r²SCAN predicts that cubic Hf3N4 (I-43d) has an average volume per atom of 11 Å3/atom. In the lab, it shows a volume of 10.75 Å³/atom (diffraction).